We ran PET-OMat-S (machine-learned potential) on ordered InP$_{0.75}$As$_{0.25}$ (space group Cm) and found that its formation enthalpy is -0.23 eV/atom. We ran PET-MAD-S 1.6 (machine-learned potential) on MoW$_{3}$Se$_{5}$Te$_{3}$ (space group Pm) (remark: doubtful: it includes the strain energy of another functional's geometry) and found that its formation enthalpy is -0.40 eV/atom. We ran PET-MAD-S 1.6 (machine-learned potential) on In$_{2}$BAlN$_{4}$ (space group Cm) and found that its formation enthalpy is -0.33 eV/atom. When ordered Ta$_{0.5}$Nb$_{0.5}$P (space group Imm2) is calculated with DFT-PBE, the formation enthalpy is -0.99 eV/atom. When TiZrHfN$_{3}$ (space group P3m1) is calculated with DFT-PBEsol, the formation enthalpy is -1.89 eV/atom. We ran TPSS on ordered TiS$_{0.5}$Se$_{1.5}$ (space group P3m1) (remark: doubtful: it includes the strain energy of another functional's geometry) and found that its formation enthalpy is -1.20 eV/atom. When alpha-trisilicon tetranitride (space group P31c) is calculated with PBE+D3 (remark: doubtful: it includes the strain energy of another functional's geometry), the formation enthalpy is -1.18 eV/atom. Experimentally, it has a formation enthalpy of -828.7 kJ/mol, or -1.227 eV/atom (powder, 298.15 K, fluorine combustion calorimetry). We ran DFT (LDA) on InScO$_{3}$ (space group R3c) and found that its formation enthalpy is -2.84 eV/atom. We ran PET-OMat-S (machine-learned potential) on CoPd$_{5}$Ge$_{3}$ (space group Amm2) and found that its formation enthalpy is -0.45 eV/atom. We ran PET-OMat-S (machine-learned potential) on InB$_{3}$N$_{2}$As$_{2}$ (space group R3m) and found that its formation enthalpy is 0.19 eV/atom. We ran DFT (LDA) on SnCaLi$_{2}$O$_{4}$ (space group P$\bar{3}$m1) and found that its formation enthalpy is -2.30 eV/atom. When ordered NiGe$_{0.375}$Si$_{0.625}$ (space group Pm) is calculated with PET-OMat-S (machine-learned potential), the formation enthalpy is -0.39 eV/atom. We ran MACE-MPA-0 (machine-learned potential) on RhIrO4 (space group Cmmm) and found that its formation enthalpy is -0.95 eV/atom. When ordered Ge$_{0.375}$Si$_{0.625}$ (space group P3m1) is calculated with LAK, the formation enthalpy is 0.05 eV/atom. We ran PET-OMat-S (machine-learned potential) on Nb$_{5}$S$_{4}$ (space group I4/m) and found that its formation enthalpy is -0.88 eV/atom. We ran DFT-PBEsol on Zr$_{2}$SnCGe$_{2}$ (space group I$\bar{4}$m2) and found that its formation enthalpy is 0.03 eV/atom.